When WSeS (space group P-6m2) (temperature: 300) is calculated with Boltzmann equation in PET-MAD, on a structure that the potential relaxed and DFT didn't, the orientationally averaged κph at T = 300 K from the BTE with MLIP force constants is 60.28 W m-1 K-1, the isotropic average of κl at 300 K in the absence of isotopic disorder (MLFF-based Boltzmann transport calculation) is 71.10 W m-1 K-1, the mean ratio of phonon linewidth to phonon frequency at 300 K from the Boltzmann equation with MLIP force constants is 0.27 %, the ratio of coherences' conductivity κC to total lattice thermal conductivity at 300 K (Boltzmann equation, machine-learned force field) is 0.04 %, the MLIP-BTE ratio of four-phonon to total scattering for heat-conducting modes at T = 300 K is 6.0 % and the phonon MFP at 50% of cumulative κL at 300 K from the Boltzmann transport equation with an MLIP is 206.8 nm.

We ran Boltzmann equation in PET-MAD, on a structure that the potential relaxed and DFT didn't on rhombohedral Mg2Ni3O8 (space group R-3m, no. 166) (temperature: 300) and found that its orientationally averaged κph at T = 300 K from the BTE with MLIP force constants is 29.83 W m-1 K-1, its lattice thermal conductivity (LTC) along the highest-LTC direction, MLFF-based BTE, 300 K is 38.94 W m-1 K-1, its lowest principal lattice thermal conductivity (LTC) at 300 K from a phonon BTE calculation with a machine learning potential (MLP) is 11.62 W m-1 K-1, its ratio of κL along the most conductive direction to that along the least conductive at 300 K (Boltzmann transport, ML interatomic potential) is 3.35, its isotropic average of κl at 300 K in the absence of isotopic disorder (MLFF-based Boltzmann transport calculation) is 31.05 W m-1 K-1 and its mean ratio of phonon linewidth to phonon frequency at 300 K from the Boltzmann equation with MLIP force constants is 0.61 %.

When orthorhombic PbCu2Ge2O7 (space group Cmcm, no. 63) (temperature: 300) is calculated with Boltzmann equation in PET-OMat, on a structure that the potential relaxed and DFT didn't, the orientationally averaged κph at T = 300 K from the BTE with MLIP force constants is 1.86 W m-1 K-1, the lattice thermal conductivity (LTC) along the highest-LTC direction, MLFF-based BTE, 300 K is 2.19 W m-1 K-1, the lowest principal lattice thermal conductivity (LTC) at 300 K from a phonon BTE calculation with a machine learning potential (MLP) is 1.34 W m-1 K-1, the ratio of κL along the most conductive direction to that along the least conductive at 300 K (Boltzmann transport, ML interatomic potential) is 1.63, the isotropic average of κl at 300 K in the absence of isotopic disorder (MLFF-based Boltzmann transport calculation) is 1.87 W m-1 K-1 and the mean ratio of phonon linewidth to phonon frequency at 300 K from the Boltzmann equation with MLIP force constants is 3.39 %.

We ran Boltzmann equation in PET-MAD, on a structure that the potential relaxed and DFT didn't on monoclinic Ca2Pb3O8 (space group C2/m, no. 12) (temperature: 300) and found that its orientationally averaged κph at T = 300 K from the BTE with MLIP force constants is 5.91 W m-1 K-1, its lattice thermal conductivity (LTC) along the highest-LTC direction, MLFF-based BTE, 300 K is 6.91 W m-1 K-1, its lowest principal lattice thermal conductivity (LTC) at 300 K from a phonon BTE calculation with a machine learning potential (MLP) is 4.46 W m-1 K-1, its ratio of κL along the most conductive direction to that along the least conductive at 300 K (Boltzmann transport, ML interatomic potential) is 1.55, its isotropic average of κl at 300 K in the absence of isotopic disorder (MLFF-based Boltzmann transport calculation) is 5.93 W m-1 K-1 and its mean ratio of phonon linewidth to phonon frequency at 300 K from the Boltzmann equation with MLIP force constants is 1.99 %.

When Pd2PtTe2Se (space group P42/mbc) (temperature: 300) is calculated with Boltzmann equation in PET-MAD, on a structure that the potential relaxed and DFT didn't, the orientationally averaged κph at T = 300 K from the BTE with MLIP force constants is 4.92 W m-1 K-1, the lattice thermal conductivity (LTC) along the highest-LTC direction, MLFF-based BTE, 300 K is 5.04 W m-1 K-1, the lowest principal lattice thermal conductivity (LTC) at 300 K from a phonon BTE calculation with a machine learning potential (MLP) is 4.68 W m-1 K-1, the ratio of κL along the most conductive direction to that along the least conductive at 300 K (Boltzmann transport, ML interatomic potential) is 1.08, the isotropic average of κl at 300 K in the absence of isotopic disorder (MLFF-based Boltzmann transport calculation) is 5.01 W m-1 K-1 and the mean ratio of phonon linewidth to phonon frequency at 300 K from the Boltzmann equation with MLIP force constants is 0.56 %.

When cubic GeV2O4 (space group Fd-3m, no. 227) (temperature: 300) is calculated with Boltzmann equation in PET-OMat, on a structure that the potential relaxed and DFT didn't, the orientationally averaged κph at T = 300 K from the BTE with MLIP force constants is 32.70 W m-1 K-1, the lattice thermal conductivity (LTC) along the highest-LTC direction, MLFF-based BTE, 300 K is 32.70 W m-1 K-1, the lowest principal lattice thermal conductivity (LTC) at 300 K from a phonon BTE calculation with a machine learning potential (MLP) is 32.70 W m-1 K-1, the ratio of κL along the most conductive direction to that along the least conductive at 300 K (Boltzmann transport, ML interatomic potential) is 1.00, the isotropic average of κl at 300 K in the absence of isotopic disorder (MLFF-based Boltzmann transport calculation) is 33.39 W m-1 K-1 and the mean ratio of phonon linewidth to phonon frequency at 300 K from the Boltzmann equation with MLIP force constants is 0.56 %.

We ran Boltzmann equation in PET-MAD, on a structure that the potential relaxed and DFT didn't on monoclinic Na2Pd5Se6 (space group P21/c, no. 14) (temperature: 300) and found that its orientationally averaged κph at T = 300 K from the BTE with MLIP force constants is 0.63 W m-1 K-1, its lattice thermal conductivity (LTC) along the highest-LTC direction, MLFF-based BTE, 300 K is 0.67 W m-1 K-1, its lowest principal lattice thermal conductivity (LTC) at 300 K from a phonon BTE calculation with a machine learning potential (MLP) is 0.61 W m-1 K-1, its ratio of κL along the most conductive direction to that along the least conductive at 300 K (Boltzmann transport, ML interatomic potential) is 1.11, its isotropic average of κl at 300 K in the absence of isotopic disorder (MLFF-based Boltzmann transport calculation) is 0.64 W m-1 K-1 and its mean ratio of phonon linewidth to phonon frequency at 300 K from the Boltzmann equation with MLIP force constants is 7.03 %.

When trigonal KHf2Ni2BiSb2 (space group P3m1, no. 156) (temperature: 300) is calculated with Boltzmann equation in PET-MAD, on a structure that the potential relaxed and DFT didn't, the orientationally averaged κph at T = 300 K from the BTE with MLIP force constants is 3.43 W m-1 K-1, the lattice thermal conductivity (LTC) along the highest-LTC direction, MLFF-based BTE, 300 K is 4.74 W m-1 K-1, the lowest principal lattice thermal conductivity (LTC) at 300 K from a phonon BTE calculation with a machine learning potential (MLP) is 0.81 W m-1 K-1, the ratio of κL along the most conductive direction to that along the least conductive at 300 K (Boltzmann transport, ML interatomic potential) is 5.87, the isotropic average of κl at 300 K in the absence of isotopic disorder (MLFF-based Boltzmann transport calculation) is 3.46 W m-1 K-1 and the mean ratio of phonon linewidth to phonon frequency at 300 K from the Boltzmann equation with MLIP force constants is 1.00 %.

When orthorhombic HfRu2P2 (space group Pnma, no. 62) (temperature: 300) is calculated with Boltzmann equation in PET-OMat, on a structure that the potential relaxed and DFT didn't, the orientationally averaged κph at T = 300 K from the BTE with MLIP force constants is 5.79 W m-1 K-1, the lattice thermal conductivity (LTC) along the highest-LTC direction, MLFF-based BTE, 300 K is 6.48 W m-1 K-1, the lowest principal lattice thermal conductivity (LTC) at 300 K from a phonon BTE calculation with a machine learning potential (MLP) is 5.19 W m-1 K-1, the ratio of κL along the most conductive direction to that along the least conductive at 300 K (Boltzmann transport, ML interatomic potential) is 1.25, the isotropic average of κl at 300 K in the absence of isotopic disorder (MLFF-based Boltzmann transport calculation) is 5.87 W m-1 K-1 and the mean ratio of phonon linewidth to phonon frequency at 300 K from the Boltzmann equation with MLIP force constants is 1.25 %.

We ran Boltzmann equation in PET-MAD, on a structure that the potential relaxed and DFT didn't on chalcopyrite ZnGeN2 (temperature: 300, grain: 20) and found that its orientationally averaged κph at T = 300 K from the BTE with MLIP force constants is 64.07 W m-1 K-1, its lattice thermal conductivity (LTC) along the highest-LTC direction, MLFF-based BTE, 300 K is 67.31 W m-1 K-1, its lowest principal lattice thermal conductivity (LTC) at 300 K from a phonon BTE calculation with a machine learning potential (MLP) is 62.45 W m-1 K-1, its ratio of κL along the most conductive direction to that along the least conductive at 300 K (Boltzmann transport, ML interatomic potential) is 1.08, its isotropic average of κl at 300 K in the absence of isotopic disorder (MLFF-based Boltzmann transport calculation) is 70.63 W m-1 K-1 and its mean ratio of phonon linewidth to phonon frequency at 300 K from the Boltzmann equation with MLIP force constants is 0.62 %.

When rhombohedral TlNi18Al6TaO30 (space group R-3, no. 148) (temperature: 300) is calculated with Boltzmann equation in PET-OMat, on a structure that the potential relaxed and DFT didn't, the orientationally averaged κph at T = 300 K from the BTE with MLIP force constants is 1.90 W m-1 K-1, the lattice thermal conductivity (LTC) along the highest-LTC direction, MLFF-based BTE, 300 K is 2.09 W m-1 K-1, the lowest principal lattice thermal conductivity (LTC) at 300 K from a phonon BTE calculation with a machine learning potential (MLP) is 1.81 W m-1 K-1, the ratio of κL along the most conductive direction to that along the least conductive at 300 K (Boltzmann transport, ML interatomic potential) is 1.16, the isotropic average of κl at 300 K in the absence of isotopic disorder (MLFF-based Boltzmann transport calculation) is 1.91 W m-1 K-1 and the mean ratio of phonon linewidth to phonon frequency at 300 K from the Boltzmann equation with MLIP force constants is 3.70 %.

We ran Boltzmann equation in PET-MAD, on a structure that the potential relaxed and DFT didn't on orthorhombic ZnBeTe2 (space group Pmc21, no. 26) (temperature: 300) and found that its orientationally averaged κph at T = 300 K from the BTE with MLIP force constants is 17.63 W m-1 K-1, its lattice thermal conductivity (LTC) along the highest-LTC direction, MLFF-based BTE, 300 K is 19.75 W m-1 K-1, its lowest principal lattice thermal conductivity (LTC) at 300 K from a phonon BTE calculation with a machine learning potential (MLP) is 16.50 W m-1 K-1, its ratio of κL along the most conductive direction to that along the least conductive at 300 K (Boltzmann transport, ML interatomic potential) is 1.20, its isotropic average of κl at 300 K in the absence of isotopic disorder (MLFF-based Boltzmann transport calculation) is 18.91 W m-1 K-1 and its mean ratio of phonon linewidth to phonon frequency at 300 K from the Boltzmann equation with MLIP force constants is 0.59 %.

In experiments on In0.25Ga0.75N (alloy, P63mc), the thermal conductivity is 2.8 W/(m K) (film, 608 nm, 295 K, time-domain thermoreflectance). We ran Boltzmann equation in PET-MAD, on a structure that the potential relaxed and DFT didn't on hexagonal ordered In0.25Ga0.75N (space group P63mc, no. 186) (temperature: 300) and found that its orientationally averaged κph at T = 300 K from the BTE with MLIP force constants is 78.91 W m-1 K-1, its lattice thermal conductivity (LTC) along the highest-LTC direction, MLFF-based BTE, 300 K is 86.65 W m-1 K-1, its lowest principal lattice thermal conductivity (LTC) at 300 K from a phonon BTE calculation with a machine learning potential (MLP) is 75.05 W m-1 K-1, its ratio of κL along the most conductive direction to that along the least conductive at 300 K (Boltzmann transport, ML interatomic potential) is 1.15, its isotropic average of κl at 300 K in the absence of isotopic disorder (MLFF-based Boltzmann transport calculation) is 86.83 W m-1 K-1 and its mean ratio of phonon linewidth to phonon frequency at 300 K from the Boltzmann equation with MLIP force constants is 0.30 %.

We ran Boltzmann equation in PET-MAD, on a structure that the potential relaxed and DFT didn't on CaB2O4 (space group Pbcn) (temperature: 300) and found that its orientationally averaged κph at T = 300 K from the BTE with MLIP force constants is 4.39 W m-1 K-1, its lattice thermal conductivity (LTC) along the highest-LTC direction, MLFF-based BTE, 300 K is 8.39 W m-1 K-1, its lowest principal lattice thermal conductivity (LTC) at 300 K from a phonon BTE calculation with a machine learning potential (MLP) is 2.12 W m-1 K-1, its ratio of κL along the most conductive direction to that along the least conductive at 300 K (Boltzmann transport, ML interatomic potential) is 3.96, its isotropic average of κl at 300 K in the absence of isotopic disorder (MLFF-based Boltzmann transport calculation) is 4.59 W m-1 K-1 and its mean ratio of phonon linewidth to phonon frequency at 300 K from the Boltzmann equation with MLIP force constants is 3.70 %.

We ran Boltzmann equation in PET-MAD, on a structure that the potential relaxed and DFT didn't on VFeRuAl (space group F-43m) (temperature: 300) and found that its orientationally averaged κph at T = 300 K from the BTE with MLIP force constants is 35.00 W m-1 K-1, its lattice thermal conductivity (LTC) along the highest-LTC direction, MLFF-based BTE, 300 K is 35.00 W m-1 K-1, its lowest principal lattice thermal conductivity (LTC) at 300 K from a phonon BTE calculation with a machine learning potential (MLP) is 35.00 W m-1 K-1, its ratio of κL along the most conductive direction to that along the least conductive at 300 K (Boltzmann transport, ML interatomic potential) is 1.00, its isotropic average of κl at 300 K in the absence of isotopic disorder (MLFF-based Boltzmann transport calculation) is 38.25 W m-1 K-1 and its mean ratio of phonon linewidth to phonon frequency at 300 K from the Boltzmann equation with MLIP force constants is 0.30 %.

We ran Boltzmann equation in PET-MAD, on a structure that the potential relaxed and DFT didn't on Cs2SnSiTe4 (space group P21/c) (temperature: 300) and found that its orientationally averaged κph at T = 300 K from the BTE with MLIP force constants is 0.16 W m-1 K-1, its lattice thermal conductivity (LTC) along the highest-LTC direction, MLFF-based BTE, 300 K is 0.16 W m-1 K-1, its lowest principal lattice thermal conductivity (LTC) at 300 K from a phonon BTE calculation with a machine learning potential (MLP) is 0.16 W m-1 K-1, its ratio of κL along the most conductive direction to that along the least conductive at 300 K (Boltzmann transport, ML interatomic potential) is 1.04, its isotropic average of κl at 300 K in the absence of isotopic disorder (MLFF-based Boltzmann transport calculation) is 0.16 W m-1 K-1 and its mean ratio of phonon linewidth to phonon frequency at 300 K from the Boltzmann equation with MLIP force constants is 7.54 %.

We ran Boltzmann equation in PET-MAD, on a structure that the potential relaxed and DFT didn't on LiBaYMg2Ag2Sb4 (space group P21/m) (temperature: 300) and found that its orientationally averaged κph at T = 300 K from the BTE with MLIP force constants is 0.86 W m-1 K-1, its lattice thermal conductivity (LTC) along the highest-LTC direction, MLFF-based BTE, 300 K is 1.03 W m-1 K-1, its lowest principal lattice thermal conductivity (LTC) at 300 K from a phonon BTE calculation with a machine learning potential (MLP) is 0.60 W m-1 K-1, its ratio of κL along the most conductive direction to that along the least conductive at 300 K (Boltzmann transport, ML interatomic potential) is 1.73, its isotropic average of κl at 300 K in the absence of isotopic disorder (MLFF-based Boltzmann transport calculation) is 0.86 W m-1 K-1 and its mean ratio of phonon linewidth to phonon frequency at 300 K from the Boltzmann equation with MLIP force constants is 4.88 %.

When cubic Li3YN2 (space group Ia-3, no. 206) (temperature: 300) is calculated with Boltzmann equation in PET-MAD, on a structure that the potential relaxed and DFT didn't, the orientationally averaged κph at T = 300 K from the BTE with MLIP force constants is 3.61 W m-1 K-1, the lattice thermal conductivity (LTC) along the highest-LTC direction, MLFF-based BTE, 300 K is 3.61 W m-1 K-1, the lowest principal lattice thermal conductivity (LTC) at 300 K from a phonon BTE calculation with a machine learning potential (MLP) is 3.61 W m-1 K-1, the ratio of κL along the most conductive direction to that along the least conductive at 300 K (Boltzmann transport, ML interatomic potential) is 1.00, the isotropic average of κl at 300 K in the absence of isotopic disorder (MLFF-based Boltzmann transport calculation) is 3.62 W m-1 K-1 and the mean ratio of phonon linewidth to phonon frequency at 300 K from the Boltzmann equation with MLIP force constants is 4.18 %.

We ran Boltzmann equation in PET-MAD, on a structure that the potential relaxed and DFT didn't on trigonal LuCuSe2 (space group P3m1, no. 156) (temperature: 300) and found that its orientationally averaged κph at T = 300 K from the BTE with MLIP force constants is 3.56 W m-1 K-1, its lattice thermal conductivity (LTC) along the highest-LTC direction, MLFF-based BTE, 300 K is 3.98 W m-1 K-1, its lowest principal lattice thermal conductivity (LTC) at 300 K from a phonon BTE calculation with a machine learning potential (MLP) is 2.70 W m-1 K-1, its ratio of κL along the most conductive direction to that along the least conductive at 300 K (Boltzmann transport, ML interatomic potential) is 1.47, its isotropic average of κl at 300 K in the absence of isotopic disorder (MLFF-based Boltzmann transport calculation) is 3.57 W m-1 K-1 and its mean ratio of phonon linewidth to phonon frequency at 300 K from the Boltzmann equation with MLIP force constants is 3.24 %.

When cubic Y2Ge2O7 (space group Fd-3m, no. 227) (temperature: 300) is calculated with Boltzmann equation in PET-MAD, on a structure that the potential relaxed and DFT didn't, the orientationally averaged κph at T = 300 K from the BTE with MLIP force constants is 8.00 W m-1 K-1, the lattice thermal conductivity (LTC) along the highest-LTC direction, MLFF-based BTE, 300 K is 8.00 W m-1 K-1, the lowest principal lattice thermal conductivity (LTC) at 300 K from a phonon BTE calculation with a machine learning potential (MLP) is 8.00 W m-1 K-1, the ratio of κL along the most conductive direction to that along the least conductive at 300 K (Boltzmann transport, ML interatomic potential) is 1.00, the isotropic average of κl at 300 K in the absence of isotopic disorder (MLFF-based Boltzmann transport calculation) is 8.03 W m-1 K-1 and the mean ratio of phonon linewidth to phonon frequency at 300 K from the Boltzmann equation with MLIP force constants is 1.88 %.

When BaZnSnP2 (space group R-3m) (temperature: 300) is calculated with Boltzmann equation in PET-MAD, on a structure that the potential relaxed and DFT didn't, the orientationally averaged κph at T = 300 K from the BTE with MLIP force constants is 5.38 W m-1 K-1, the isotropic average of κl at 300 K in the absence of isotopic disorder (MLFF-based Boltzmann transport calculation) is 5.71 W m-1 K-1, the mean ratio of phonon linewidth to phonon frequency at 300 K from the Boltzmann equation with MLIP force constants is 1.35 %, the ratio of coherences' conductivity κC to total lattice thermal conductivity at 300 K (Boltzmann equation, machine-learned force field) is 2.93 %, the MLIP-BTE ratio of four-phonon to total scattering for heat-conducting modes at T = 300 K is 15.2 % and the phonon MFP at 50% of cumulative κL at 300 K from the Boltzmann transport equation with an MLIP is 31.3 nm.

We ran Boltzmann equation in PET-MAD, on a structure that the potential relaxed and DFT didn't on rhombohedral Ba3Lu2Y2O9 (space group R3, no. 146) (temperature: 300) and found that its orientationally averaged κph at T = 300 K from the BTE with MLIP force constants is 1.54 W m-1 K-1, its isotropic average of κl at 300 K in the absence of isotopic disorder (MLFF-based Boltzmann transport calculation) is 1.54 W m-1 K-1, its mean ratio of phonon linewidth to phonon frequency at 300 K from the Boltzmann equation with MLIP force constants is 5.02 %, its ratio of coherences' conductivity κC to total lattice thermal conductivity at 300 K (Boltzmann equation, machine-learned force field) is 32.39 %, its MLIP-BTE ratio of four-phonon to total scattering for heat-conducting modes at T = 300 K is 9.4 % and its phonon MFP at 50% of cumulative κL at 300 K from the Boltzmann transport equation with an MLIP is 8.7 nm.

We ran Boltzmann equation in PET-MAD, on a structure that the potential relaxed and DFT didn't on orthorhombic ordered K0.75Li0.25Si (space group Pnma, no. 62) (temperature: 300) and found that its orientationally averaged κph at T = 300 K from the BTE with MLIP force constants is 0.60 W m-1 K-1, its lattice thermal conductivity (LTC) along the highest-LTC direction, MLFF-based BTE, 300 K is 0.69 W m-1 K-1, its lowest principal lattice thermal conductivity (LTC) at 300 K from a phonon BTE calculation with a machine learning potential (MLP) is 0.48 W m-1 K-1, its ratio of κL along the most conductive direction to that along the least conductive at 300 K (Boltzmann transport, ML interatomic potential) is 1.44, its isotropic average of κl at 300 K in the absence of isotopic disorder (MLFF-based Boltzmann transport calculation) is 0.61 W m-1 K-1 and its mean ratio of phonon linewidth to phonon frequency at 300 K from the Boltzmann equation with MLIP force constants is 4.30 %.

We ran Boltzmann equation in PET-MAD, on a structure that the potential relaxed and DFT didn't on Ti2Co2SnSe (space group P-4m2) (temperature: 300) and found that its orientationally averaged κph at T = 300 K from the BTE with MLIP force constants is 13.14 W m-1 K-1, its lattice thermal conductivity (LTC) along the highest-LTC direction, MLFF-based BTE, 300 K is 13.81 W m-1 K-1, its lowest principal lattice thermal conductivity (LTC) at 300 K from a phonon BTE calculation with a machine learning potential (MLP) is 11.80 W m-1 K-1, its ratio of κL along the most conductive direction to that along the least conductive at 300 K (Boltzmann transport, ML interatomic potential) is 1.17, its isotropic average of κl at 300 K in the absence of isotopic disorder (MLFF-based Boltzmann transport calculation) is 13.63 W m-1 K-1 and its mean ratio of phonon linewidth to phonon frequency at 300 K from the Boltzmann equation with MLIP force constants is 0.56 %.

We ran Boltzmann equation in PET-MAD, on a structure that the potential relaxed and DFT didn't on tetragonal Ba7Cd2Zn4Hf4O21 (space group I-4m2, no. 119) (temperature: 300) and found that its orientationally averaged κph at T = 300 K from the BTE with MLIP force constants is 1.60 W m-1 K-1, its lattice thermal conductivity (LTC) along the highest-LTC direction, MLFF-based BTE, 300 K is 1.65 W m-1 K-1, its lowest principal lattice thermal conductivity (LTC) at 300 K from a phonon BTE calculation with a machine learning potential (MLP) is 1.50 W m-1 K-1, its ratio of κL along the most conductive direction to that along the least conductive at 300 K (Boltzmann transport, ML interatomic potential) is 1.10, its isotropic average of κl at 300 K in the absence of isotopic disorder (MLFF-based Boltzmann transport calculation) is 1.60 W m-1 K-1 and its mean ratio of phonon linewidth to phonon frequency at 300 K from the Boltzmann equation with MLIP force constants is 3.39 %.

We ran Boltzmann equation in PET-MAD, on a structure that the potential relaxed and DFT didn't on monoclinic RbHgAuSnTe4 (space group C2, no. 5) (temperature: 300) and found that its orientationally averaged κph at T = 300 K from the BTE with MLIP force constants is 0.37 W m-1 K-1, its lattice thermal conductivity (LTC) along the highest-LTC direction, MLFF-based BTE, 300 K is 0.58 W m-1 K-1, its lowest principal lattice thermal conductivity (LTC) at 300 K from a phonon BTE calculation with a machine learning potential (MLP) is 0.25 W m-1 K-1, its ratio of κL along the most conductive direction to that along the least conductive at 300 K (Boltzmann transport, ML interatomic potential) is 2.29, its isotropic average of κl at 300 K in the absence of isotopic disorder (MLFF-based Boltzmann transport calculation) is 0.37 W m-1 K-1 and its mean ratio of phonon linewidth to phonon frequency at 300 K from the Boltzmann equation with MLIP force constants is 3.83 %.

When tetragonal RbAlGe2O6 (space group I41/a, no. 88) (temperature: 300) is calculated with Boltzmann equation in PET-MAD, on a structure that the potential relaxed and DFT didn't, the orientationally averaged κph at T = 300 K from the BTE with MLIP force constants is 0.95 W m-1 K-1, the lattice thermal conductivity (LTC) along the highest-LTC direction, MLFF-based BTE, 300 K is 1.01 W m-1 K-1, the lowest principal lattice thermal conductivity (LTC) at 300 K from a phonon BTE calculation with a machine learning potential (MLP) is 0.92 W m-1 K-1, the ratio of κL along the most conductive direction to that along the least conductive at 300 K (Boltzmann transport, ML interatomic potential) is 1.10, the isotropic average of κl at 300 K in the absence of isotopic disorder (MLFF-based Boltzmann transport calculation) is 0.95 W m-1 K-1 and the mean ratio of phonon linewidth to phonon frequency at 300 K from the Boltzmann equation with MLIP force constants is 4.91 %.

In the lab, CdP2 (P43212) shows a thermal conductivity of 15 W/(m K) (single crystal, 300 K). When orthorhombic CdP2 (space group Pna21, no. 33) (temperature: 300) is calculated with Boltzmann equation in PET-MAD, on a structure that the potential relaxed and DFT didn't, the orientationally averaged κph at T = 300 K from the BTE with MLIP force constants is 7.44 W m-1 K-1, the lattice thermal conductivity (LTC) along the highest-LTC direction, MLFF-based BTE, 300 K is 8.00 W m-1 K-1, the lowest principal lattice thermal conductivity (LTC) at 300 K from a phonon BTE calculation with a machine learning potential (MLP) is 7.00 W m-1 K-1, the ratio of κL along the most conductive direction to that along the least conductive at 300 K (Boltzmann transport, ML interatomic potential) is 1.14, the isotropic average of κl at 300 K in the absence of isotopic disorder (MLFF-based Boltzmann transport calculation) is 7.59 W m-1 K-1 and the mean ratio of phonon linewidth to phonon frequency at 300 K from the Boltzmann equation with MLIP force constants is 1.14 %.

We ran Boltzmann equation in PET-MAD, on a structure that the potential relaxed and DFT didn't on cubic Pb2LaAl3O8 (space group Pn-3m, no. 224) (temperature: 300) and found that its orientationally averaged κph at T = 300 K from the BTE with MLIP force constants is 2.16 W m-1 K-1, its lattice thermal conductivity (LTC) along the highest-LTC direction, MLFF-based BTE, 300 K is 2.16 W m-1 K-1, its lowest principal lattice thermal conductivity (LTC) at 300 K from a phonon BTE calculation with a machine learning potential (MLP) is 2.16 W m-1 K-1, its ratio of κL along the most conductive direction to that along the least conductive at 300 K (Boltzmann transport, ML interatomic potential) is 1.00, its isotropic average of κl at 300 K in the absence of isotopic disorder (MLFF-based Boltzmann transport calculation) is 2.16 W m-1 K-1 and its mean ratio of phonon linewidth to phonon frequency at 300 K from the Boltzmann equation with MLIP force constants is 3.40 %.

We ran Boltzmann equation in PET-MAD, on a structure that the potential relaxed and DFT didn't on cubic YOF (space group F-43m) (temperature: 300) and found that its orientationally averaged κph at T = 300 K from the BTE with MLIP force constants is 11.70 W m-1 K-1, its lattice thermal conductivity (LTC) along the highest-LTC direction, MLFF-based BTE, 300 K is 11.70 W m-1 K-1, its lowest principal lattice thermal conductivity (LTC) at 300 K from a phonon BTE calculation with a machine learning potential (MLP) is 11.70 W m-1 K-1, its ratio of κL along the most conductive direction to that along the least conductive at 300 K (Boltzmann transport, ML interatomic potential) is 1.00, its isotropic average of κl at 300 K in the absence of isotopic disorder (MLFF-based Boltzmann transport calculation) is 11.70 W m-1 K-1 and its mean ratio of phonon linewidth to phonon frequency at 300 K from the Boltzmann equation with MLIP force constants is 2.80 %.

We ran Boltzmann equation in PET-OMat, on a structure that the potential relaxed and DFT didn't on AgCuVO4 (space group Pnma) (temperature: 300) and found that its orientationally averaged κph at T = 300 K from the BTE with MLIP force constants is 1.10 W m-1 K-1, its lattice thermal conductivity (LTC) along the highest-LTC direction, MLFF-based BTE, 300 K is 1.28 W m-1 K-1, its lowest principal lattice thermal conductivity (LTC) at 300 K from a phonon BTE calculation with a machine learning potential (MLP) is 0.97 W m-1 K-1, its ratio of κL along the most conductive direction to that along the least conductive at 300 K (Boltzmann transport, ML interatomic potential) is 1.31, its isotropic average of κl at 300 K in the absence of isotopic disorder (MLFF-based Boltzmann transport calculation) is 1.10 W m-1 K-1 and its mean ratio of phonon linewidth to phonon frequency at 300 K from the Boltzmann equation with MLIP force constants is 5.77 %.

We ran Boltzmann equation in PET-MAD, on a structure that the potential relaxed and DFT didn't on tetragonal BeGa2O4 (space group I-42d, no. 122) (temperature: 300) and found that its orientationally averaged κph at T = 300 K from the BTE with MLIP force constants is 24.49 W m-1 K-1, its lattice thermal conductivity (LTC) along the highest-LTC direction, MLFF-based BTE, 300 K is 26.80 W m-1 K-1, its lowest principal lattice thermal conductivity (LTC) at 300 K from a phonon BTE calculation with a machine learning potential (MLP) is 23.34 W m-1 K-1, its ratio of κL along the most conductive direction to that along the least conductive at 300 K (Boltzmann transport, ML interatomic potential) is 1.15, its isotropic average of κl at 300 K in the absence of isotopic disorder (MLFF-based Boltzmann transport calculation) is 24.98 W m-1 K-1 and its mean ratio of phonon linewidth to phonon frequency at 300 K from the Boltzmann equation with MLIP force constants is 0.61 %.